Within PBE, Se_Cl in H12CrN4Cl2I [C2/m] (1 in 4) is found to have a calculated widest gap near the Fermi level of 1.253 eV and a calculated gap between filled and empty levels of 0.187 eV. Within r2SCAN, Cu_Cd in zinc-blende CdSe [F-43m] (1 in 16) is found to have a largest spin moment on one atom of 0.279 μB. The (010) surface of CoFe [P21/m] (10.0 Å film) was studied in MEAM (force field), where its surface energy equals 2.21 J/m2. SnGeO4 [Cmmm] was studied in HSE06@PBE, where its calculated widest gap near the Fermi level equals 2.767 eV and its calculated gap between filled and empty levels equals 2.767 eV. Within LDA, CsPbBr2Cl [P4/mmm] is found to have a density of 4.794 g/cm³, a mean distance to the nearest neighbour of 3.063 Å, a lattice constant a of 5.799 Å, a lattice constant c of 5.515 Å, a mean distance from Br to its 2 nearest neighbours of 2.899 Å and a mean distance from Cl to its 2 nearest neighbours of 2.758 Å. Within LDA, WSSe [P-3m1] is found to have a calculated smallest direct gap of 1.628 eV. Measurements on WSSe (alloy, P63/mmc) find an optical gap of 1.77 eV (1 layer, micro-photoluminescence peak). In substituting for Sn in KLiSnN2 [P-4m2] (25% In) was studied in WC, where its calculated widest gap near the Fermi level equals 0.595 eV and its calculated gap between filled and empty levels equals 0.000 eV. Within PET-OMat-S (machine-learned potential), In substituting for Zn (site 1 of 2) in MgCdZn2S4 [R3m] (1 in 8) is found to have a substitution energy of 0.98 eV.